{"compound": "CdAl4Sb4S", "space_group": "R3m", "method": "mBEEF", "calculated band gap [eV]": 1.2}
{"compound": "Pt2Pd9Ag", "space_group": "P4/mmm", "system": "neutral Pt vacancy, 24-atom cell, from the pure elements", "method": "HSE06", "remark": "doubtful: it includes the strain energy of another functional's geometry", "defect formation energy [eV]": 1.3}
{"compound": "In4GeS3", "space_group": "I4/mmm", "system": "(100) surface, 8.4 Å film", "method": "BEEF-vdW", "density of states within about 0.2 eV of the Fermi level [states/eV per atom]": 0.259}
{"compound": "BaGaP2O8", "space_group": "C2/m", "system": "Ge(P) defect, 1-in-6 replacement", "method": "PBEsol", "density of states within about 0.4 eV of the Fermi level [states/eV per atom]": 0.755}
{"compound": "Ti4CuZn", "system": "(110) slab, thickness of about 10 Å, with substitution of the outermost Cu by Au", "method": "HSE06", "density of states within about 0.2 eV of the Fermi level [states/eV per atom]": 0.381, "spin polarisation near the Fermi level [%]": 12.13, "largest spin moment on one atom [μB]": 1.212}
{"compound": "Hf3Co", "space_group": "Cmcm", "system": "neutral Co vacancy, 24-atom cell, Co-rich", "method": "PBEsol", "defect formation energy [eV]": 1.6}
{"compound": "MgBi2Te4", "space_group": "R-3m", "system": "atomically thin sheet, 1L nanosheet", "method": "rVV10", "hole mass (harmonic mean over directions) [m_e]": 0.446}
{"compound": "SrSbO3", "space_group": "R3", "method": "HSE06", "calculated band gap [eV]": 3.4}
{"compound": "Al2TaNbO8", "space_group": "Cm", "system": "neutral Al vacancy (site 1 of 2), 36-atom cell", "method": "r2SCAN0", "calculated gap between filled and empty levels [eV]": 3.294, "net spin moment of the cell [μB]": 3, "largest spin moment on one atom [μB]": 0.795}
{"compound": "Ta3Te5Se", "space_group": "Cm", "method": "r2SCAN+D3(BJ)", "energy of formation [eV/atom]": -0.5}
{"compound": "CaF2", "space_group": "Fm-3m", "system": "(311) face, 4.9 Å slab", "method": "r2SCAN+D4", "ionization energy [eV]": 6.9, "experiment": "CaF2 (Fm-3m): ionisation energy 11.96 eV (printed as work function, Fermi energy plus half the gap)"}
{"compound": "Y3Zn2Al3", "space_group": "Cmcm", "method": "HSE06", "density of states within about 0.4 eV of the Fermi level [states/eV per atom]": 0.537}
{"compound": "CaCr2B6", "space_group": "Immm", "method": "MS1", "density of states within about 0.4 eV of the Fermi level [states/eV per atom]": 0.404}
{"compound": "Cr3Si-type Mo3Si", "system": "Ag(Mo) defect, 1-in-24 replacement", "method": "r2SCAN", "lattice constant a [Å]": 4.900, "mean distance from the doped site to its 14 nearest neighbours [Å]": 2.868, "change in volume per atom [%]": 0.619}
{"compound": "Ni3Se4O10Cl2", "space_group": "C2/m", "system": "Ga substituting for Se, 1 in 8", "method": "PBEsol", "remark": "not the ground state", "substitution energy [eV]": -1.3}
{"compound": "Sc2GaAlN4", "space_group": "P1", "method": "PET-MAD-S 1.6 (machine-learned potential)", "volume [Å³/atom]": 10}
{"compound": "orthorhombic LaScO3", "system": "Se(O) defect (4-fold site), 1-in-24 replacement", "method": "HSE06", "calculated widest gap near the Fermi level [eV]": 5.148, "calculated gap between filled and empty levels [eV]": 5.148, "experiment": "undoped LaScO3 (Pnma): band gap 6.0 eV (onset of optical conductivity)"}
{"compound": "Y4CoPd", "space_group": "C2/c", "system": "(001) surface, 5.1 Å film", "method": "r2SCAN+rVV10", "surface energy [J/m2]": 1.1}
{"compound": "Cs2VF4", "space_group": "I4/mmm", "system": "(100) face, 6.3 Å slab", "method": "PBEsol", "remark": "not the ground state", "surface energy [J/m2]": 0.4}
{"compound": "Ag7Cu3", "space_group": "P4/mmm", "method": "BEEF-vdW", "remark": "doubtful: it includes the strain energy of another functional's geometry", "energy of formation [eV/atom]": 0.1}
{"compound": "Sr4SSe3", "space_group": "P2/c", "system": "(010) face, 8.7 Å slab", "method": "vdW-DF3-opt1", "remark": "doubtful: it includes the strain energy of another functional's geometry", "surface energy [J/m2]": 0.9}
{"compound": "SrPtO3", "space_group": "Cmcm", "system": "V(O)^{0} defect (4-fold site), 30-atom cell, μ_i = μ_i(pure element)", "method": "r2SCAN", "remark": "doubtful", "defect formation energy [eV]": 2.8}
{"compound": "ZrMoN", "space_group": "P4/nmm", "system": "(110) face, 9.0 Å slab", "method": "PBEsol", "surface energy [J/m2]": 2.2}
{"compound": "Sc4AsTe2Se2", "space_group": "C2/m", "method": "PBEsol", "energy of formation [eV/atom]": -1.4}
{"compound": "MgAuSb", "space_group": "I-4m2", "system": "Te substituting for Sb, under -2% of biaxial strain in the (001) plane, 1 in 8", "method": "WC", "density of states within about 0.4 eV of the Fermi level [states/eV per atom]": 0.210}
{"compound": "Sr3Ca4", "space_group": "I4/mmm", "method": "r2SCAN", "density of states within about 0.4 eV of the Fermi level [states/eV per atom]": 1.334}
{"compound": "Co2CrS4", "space_group": "P-42m", "method": "vdW-DF-C09", "net moment [μB/atom]": 0.0}
{"compound": "InGa2AlAs4", "space_group": "Pmm2", "method": "HSE06", "calculated widest gap near the Fermi level [eV]": 1.310, "calculated gap between filled and empty levels [eV]": 1.310}
{"compound": "Ba6HfO8", "space_group": "Fm-3m", "system": "Ca substituting for Ba, 1 in 12", "method": "DD-RSH-CAM", "calculated widest gap near the Fermi level [eV]": 5.097, "calculated gap between filled and empty levels [eV]": 5.097}
{"compound": "ScNiAl", "space_group": "P31m", "method": "PBEsol", "density of states within about 0.4 eV of the Fermi level [states/eV per atom]": 0.711}
{"compound": "Ta2Pt9Ag", "space_group": "P4/mmm", "system": "V(Pt)^{0} defect (site 2 of 4), 24-atom cell, μ_i = μ_i(pure element)", "method": "PET-MAD-S 1.6 (machine-learned potential)", "defect formation energy [eV]": 2.1}
{"compound": "Y3PSb2", "space_group": "I4/mmm", "system": "(100) surface, 6.3 Å film", "method": "r2SCAN+rVV10+SOC", "work function [eV]": 3.9}